La2NiGa12 (P4/nbm): theory against experiment

Volume. Measurements give 19.11 Å³/atom (298 K, diffraction). Calculations give 18.94 Å³/atom with r2SCAN.